DFT results

Experimentally, CrO2 (P42/mnm) has a volume of 9.50 Å³/atom (diffraction). At the r2SCAN+U level, tetragonal CrO2 (I-42d, #122) shows a volume of 16.7 Å3/atom.

In the lab, CsTaB2O6 (Pmn21) shows a volume of 14.41 Å³/atom (diffraction). At the DFT (r2SCAN) level, orthorhombic CsTaB2O6 (Amm2, #38) shows a volume of 14.6 Å3/atom.